C2H4Ba2F2O6S2 (P21/c): calculated and measured properties

Volume: measured: 12.99 Å³/atom (150 K, diffraction) | calculated: r2SCAN+rVV10 12.83 Å³/atom